Simulation summary

Calculations on Ca2Cd3Cu2 (C2/m) (-0.8% equibiaxial strain in (001)) with DFT-PBEsol yield an average volume per atom of 20.9 Å³ per atom.
With MEAM (force field), we obtain for Mn4Fe4Co (I4/mmm) an average volume per atom of 11.8 Å³ per atom.
With DFT-PBEsol, we obtain for Sn5STe4 (Imm2) (at 4 GPa) an average volume per atom of 27.7 Å³ per atom.
With DFT-PBEsol, we obtain for NbMoW5 (Cm) (+3% equibiaxial strain in (001)) (remark: doubtful: it relaxed to a cell whose proportions differ from the given one's by over 8%) an average volume per atom of 16.4 Å³ per atom.
Calculations on YV2Co2 (I4/mmm) with MACE-MPA-0 (machine-learned potential) (remark: doubtful: it relaxed to a cell whose proportions differ from the given one's by over 8%) yield an average volume per atom of 15.7 Å³ per atom.
With DFT (r2SCAN), we obtain for Pt2In (P6_3/mmc) (+1% equibiaxial strain in (0001)) an average volume per atom of 17.1 Å³ per atom.
Calculations on ordered Si0.4Ge0.6 (R3m) (at 4.5 GPa) with DFT-PBEsol yield an average volume per atom of 20.5 Å³ per atom.
With rigid-ion Morse (force field), we obtain for inverse spinel magnesium orthotitanate (Imma) an average volume per atom of 11.0 Å³ per atom.
Calculations on Mg3S2Te (P-3m1) (uniaxial strain ∥ [11-20]: -3%) with CHGNet 0.3.0 (machine-learned potential) yield an average volume per atom of 20.5 Å³ per atom.
Calculations on CdScAlSe2Te2 (C2) with PET-MAD-S 1.6 (machine-learned potential) yield an average volume per atom of 31.3 Å³ per atom.
Calculations on chalcopyrite copper gallium sulfide (I-42d) (-2.4% equibiaxial strain in (110)) with DFT (r2SCAN) yield an average volume per atom of 18.0 Å³ per atom. As measured, unstrained CuGaS2 (I-42d) has a volume of 18.72 Å³/atom (diffraction).
Calculations on TaCoNi2Al4 (P4/mmm) with DFT (LDA) yield an average volume per atom of 12.6 Å³ per atom.